Computed values

Q: What does MACE-MPA-0+D3(BJ) (machine-learned potential) give for Li3AsO4 (Pmn21)?
A: The volume per atom is 10.6 Å^3/atom.

Task: estimate the DFT-PBEsol result for Mn substituting for Ta in rock-salt TaC (Fm-3m) (1 in 16).
Answer: density of states N(E) averaged over approximately E<sub>F</sub> ± 0.4 eV 0.368 states/eV per atom, spin polarisation near the Fermi level 6.74 %, total spin magnetic moment of the cell 1.87 μ_B and maximum site-projected spin moment 2.392 μ_B

Task: estimate the DFT-PBE result for a Hf<sub>3</sub>NbC<sub>4</sub>(11-20) slab (No. 166) (8.1 Å slab).
Answer: ⟨d<sub>NN</sub>⟩ 2.206 angstrom, film thickness t from the outermost nuclear positions 6.468 angstrom and closest atom–atom distance 2.091 angstrom

Task: estimate the DFT-PBEsol result for a L10 iron platinum(110) slab (No. 123) (11.4 Å slab).
Answer: surface energy per unit area 2.52 J/m^2

Task: estimate the AM05 result for the neutral Sb vacancy in Li<sub>2</sub>TaSbO<sub>6</sub> (No. 146) (40 atoms per supercell, pure elements as reference) (remark: doubtful: it includes the strain energy of another functional's geometry).
Answer: formation enthalpy 12.11 eV

Q: What does DFT (LDA) give for an ordered InP<sub>0.5</sub>Sb<sub>0.5</sub>(11-20) slab (No. 156) (6.5 Å slab)?
A: The CBM depth below vacuum is 4.65 eV.

Task: estimate the SevenNet-0 (machine-learned potential) result for ordered Hg<sub>0.4</sub>Zn<sub>0.6</sub>Se<sub>0.2</sub>Te<sub>0.8</sub> (No. 44) (remark: without LO-TO splitting).
Answer: highest Γ-point phonon frequency 173 cm-1

Q: What does DFT-PBEsol give for Si substituting for As in TaNbAsP (Imm2) (1 in 9)?
A: The density of states N(E) averaged over approximately E<sub>F</sub> ± 0.4 eV is 0.247 states/eV per atom.

Task: estimate the DFT-PBEsol result for ordered Si<sub>0.5</sub>Ge<sub>2.5</sub>N<sub>4</sub> (No. 82).
Answer: a-axis lattice constant 6.799 angstrom and length of lattice vector c 6.741 angstrom

Q: What does DFT-PBE give for Ti2CN (P-3m1)?
A: The a-axis lattice constant is 2.990 angstrom, the length of lattice vector c is 5.138 angstrom, the calculated density is 5.084 g/cm3, the ⟨d<sub>NN</sub>⟩ is 2.146 angstrom and the closest atom–atom distance is 2.141 angstrom.

Task: estimate the PET-OMAD-S (machine-learned potential) result for Sb substituting for Si in Co4SiGe3 (R3) (1 in 4).
Answer: substitution energy 2.01 eV

Task: estimate the PET-OMat-S (machine-learned potential) result for a sheet of WVSe4.
Answer: formation enthalpy -0.64 eV per atom

Task: estimate the DFT-r2SCAN result for a Zr substitutional on W in WMo<sub>2</sub> (No. 164) (1 out of 9).
Answer: substitution energy -0.05 eV

Task: estimate the DFT-PBEsol result for a thin (111)-oriented layer of Ag (silver) (ca. 9 Å thick, outermost silver exchanged for iron).
Answer: magnetic moment per atom 1.52 μ_B/atom

Task: estimate the r²SCAN+rVV10 result for CoCuSi<sub>2</sub> (No. 26).
Answer: density of states N(E) averaged over approximately E<sub>F</sub> ± 0.4 eV 0.284 states/eV per atom

Task: estimate the DFT-PBE result for an As substitutional on Ge in ordered Ge<sub>0.25</sub>Si<sub>0.75</sub> (No. 160) (+4.5% biaxial strain in the (0001) plane (cubic {111}), 12.5% As substitution).
Answer: calculated electronic gap between occupied and empty levels 0.000 eV

Q: What does MACE-MPA-0 (machine-learned potential) give for the (10-10) surface of MnFeTe2 (P-3m1) (7.0 Å film)?
A: The surface energy per unit area is 0.30 J/m^2.

Q: What does HSE06@PBE give for a (0001) film of Si3N4 (about 7 Å thick, with As for the outermost N)?
A: The CBM depth below vacuum is 3.91 eV.

Task: estimate the SevenNet-0 (machine-learned potential) result for SnSiO4 (C2).
Answer: formation enthalpy -2.03 eV per atom

Q: What does PBE+D3(BJ) give for a sheet of VSn2SSe5 (Cm) (1 layer)?
A: The density of states N(E) averaged over approximately E<sub>F</sub> ± 0.2 eV is 0.302 states/eV per atom.

Q: What does DFT-PBE give for an YLuN<sub>2</sub>(110) slab (No. 123) (7.1 Å slab) (remark: doubtful: it includes the strain energy of another functional's geometry)?
A: The surface energy per unit area is 1.00 J/m^2.

Q: What does DFT-PBE give for ordered In<sub>0.25</sub>Ga<sub>0.25</sub>Al<sub>0.5</sub>Sb (No. 160) (remark: doubtful: the gap is so narrow that the bands may be crossed or inverted)?
A: The calculated minimum vertical band gap is 0.134 eV.

Task: estimate the LDA (VWN) result for a MnZn(110) slab (No. 221) (10.4 Å slab).
Answer: density of states N(E) averaged over approximately E<sub>F</sub> ± 0.2 eV 0.850 states/eV per atom, spin polarisation near the Fermi level -58.90 % and maximum site-projected spin moment 3.220 μ_B

In the lab, undoped LaGaO3 (Pnma) shows a band gap of 4.4 eV.
Task: estimate the DFT-HSE06 result for a neutral La vacancy in LaGaO3 (Imma) (30-atom cell).
Answer: calculated largest energy gap near the Fermi level 4.140 eV, calculated electronic gap between occupied and empty levels 0.000 eV, total spin magnetic moment of the cell 3 μ_B and maximum site-projected spin moment 0.677 μ_B